With PBE0@PBE, we obtain for a freestanding sheet of WSe₂ a calculated smallest direct gap of 2.648 eV.
Calculations on rhombohedral BaTiO₃ (#160) with DFT (LDA) yield a bulk modulus of 144 GPa. When it is measured, the bulk modulus is 124 GPa (rhombohedral perovskite, 175 K, high-pressure neutron powder diffraction).
Calculations on CaMgCuS3 (P-62c) with DFT-PBE yield a calculated band gap of 0.00 eV.
With MACE-MPA-0 (machine-learned potential), we obtain for Y2GeSnO7 (Cm) a shear modulus (Hill average) of 34.73 GPa, a Young's modulus (Hill average) of 92.94 GPa, a Poisson's ratio (Hill average) of 0.338, a longitudinal speed of sound in a polycrystal of 5.480 km/s, a transverse speed of sound in a polycrystal of 2.710 km/s and an elastic Debye temperature of 364.3 K.
With HSE06@PBE, we obtain for a freestanding sheet of W₃MoS₈ (uniaxial ΔL/L0 = -2% along the in-plane direction orthogonal to a shortest lattice vector) an electron affinity of 3.49 eV.
With PBE+D3(BJ), we obtain for InAlN₂ (#156) ([0001] axis strained by +3%, remaining dimensions unchanged) an electron effective mass of 0.11 electron masses.
With PET-OMat-S (machine-learned potential), we obtain for Ti2Ru2CN (I-4m2) a shear modulus (Hill average) of 81.92 GPa, a Young's modulus (Hill average) of 216.2 GPa, an elastic constant C11 of 384.1 GPa, an elastic constant C12 of 131.6 GPa, an elastic constant C13 of 127.4 GPa and an elastic constant C33 of 280.2 GPa.
With DFT-PBEsol, we obtain for NbZrTi₂Si₄ (#47) (uniaxial [001] strain of +2.4%) a lattice constant a of 3.590 Å, a lattice constant b of 4.417 Å, a lattice constant c of 7.767 Å, a density of 5.289 g/cm³, a mean distance to the nearest neighbour of 2.613 Å and a shortest distance from Nb to its first shell of neighbours of 2.696 Å.
Calculations on Ba2ZrPbO6 (P4/mmm) with LDA (VWN) yield an electron effective mass of 0.21 electron masses.
Calculations on HfTa₂W₂C₅ (#44) (uniaxial [010] strain of +1.2%) with SevenNet-l3i5 (machine-learned potential) yield a volume of 11.3 Å³ per atom.
Calculations on tetragonal perovskite SrHfO₃ with DFT-PBEsol yield a lowest optical phonon at the zone centre (negative if imaginary) of -71.10 cm⁻¹, a mean electronic relative permittivity of 4.444, a long-wavelength refractive index (mean over directions) of 2.108 and a birefringence (extraordinary less ordinary index) of 0.033.
Calculations on Mn₂Fe₃PdNi₄ (#99) with DFT-PBE yield a volume of 12.3 Å³ per atom.
With LDA+SOC, we obtain for WNi (P4/mmm) (-1.6% biaxial strain in the (001) plane) a calculated band gap of 0.00 eV.
With DFT-PBEsol, we obtain for TiVW₂ (#10) a density of states within about 0.2 eV of the Fermi level of 1.235 states/eV per atom.
Calculations on InGaN₂ (#115) (under +5.4% shear between [110] and [001]) with rSCAN yield a calculated band gap of 0.64 eV. In experiments on In0.5Ga0.5N (alloy, wurtzite, P63mc), the band gap is 1.75 eV (film, 295 K, optical absorption).
With MACE-MPA-0 (machine-learned potential), we obtain for Mn₂CoNi (#123) a formation energy of -0.05 eV per atom.
With DFT-PBEsol, we obtain for ZnCdBi₄Se₈ (#5) a formation energy of -0.29 eV per atom.
With DFT-PBE, we obtain for Sn₆O (#163) a volume of 25.2 Å³ per atom.
Calculations on AlN (#216) (ε_biax = +1.6% in the (110) plane, all other strains zero) with DFT-PBE yield a static dielectric constant of 8.9. In the lab, AlN (F-43m) shows a static permittivity of 8.07 (film, from the ellipsometric dielectric function).
Calculations on CdMgSSe (#156) with DFT-PBE yield a lowest optical phonon at the zone centre (negative if imaginary) of 49.99 cm⁻¹, a mean electronic relative permittivity of 5.297 and a long-wavelength refractive index (mean over directions) of 2.301.
With PET-MAD-S 1.6 (machine-learned potential), we obtain for spinel Ge₃N₄ (-0.75% isotropic strain within the (001) plane) (remark: without LO-TO splitting) a highest zone-center phonon of 858 cm⁻¹. As measured, unstrained Ge3N4 (Fd-3m) has a highest zone-centre phonon of 854 cm⁻¹ (polycrystal, Raman).
With DFT (LDA), we obtain for NiPdOSe (Cm) a formation energy of -0.45 eV per atom.
With PBE+D2, we obtain for MnPd₂Li (#225) a magnetic moment of 1.13 μB per atom.
With DFT-PBE, we obtain for CuScO2 (R-3m) (on the lattice of CuInO2) a calculated smallest direct gap of 2.266 eV. In the lab, unstrained CuScO2 (3-layer polytype, R-3m) shows an optical gap of 3.88 eV (powder, UV-vis absorption spectra).
With MACE-MPA-0 (machine-learned potential), we obtain for Rb₄ZrSe₄ (#215) (cell parameters taken from Rb₄TiSe₄) a bulk modulus of 18 GPa.
Calculations on LiCo₄PBi₂ (#123) with DFT-PBEsol yield a density of 7.589 g/cm³, a mean distance to the nearest neighbour of 2.363 Å, a lattice constant a of 3.583 Å, a lattice constant c of 11.79 Å and a mean distance from the Co site to its 9 nearest neighbours of 2.471 Å.
With DFT-PBEsol, we obtain for SrZrCo₄Ge₄ (#12) (+2.25% isotropic strain within the (010) plane) a volume of 15.7 Å³ per atom.
Calculations on Ba2AlNbO6 (Fm-3m) with DFT-PBE yield a transverse speed of sound in a polycrystal of 4.002 km/s and an elastic Debye temperature of 561.0 K.
With DFT-PBE, we obtain for BaGeMoO₆ (#149) a density of 4.956 g/cm³, a mean distance to the nearest neighbour of 2.018 Å, a lattice constant a of 5.193 Å, a lattice constant c of 5.765 Å and a mean distance from the Ba site to its 6 nearest neighbours of 2.733 Å.
With DFT-PBEsol, we obtain for CaMgBiF (P4/nmm) a bulk modulus of 46 GPa.
Calculations on InGaP₂ (#156) (-2.4% isotropic strain within the (0001) plane) with DFT (r2SCAN) yield an energy relative to the unstrained cell of 14.67 meV/atom and a mean in-plane stress, positive in tension of -4.356 GPa.
With DFT-PBE, we obtain for a freestanding sheet of CrNbS₄ a density of states within about 0.4 eV of the Fermi level of 0.372 states/eV per atom and a largest spin moment on one atom of 2.285 μB.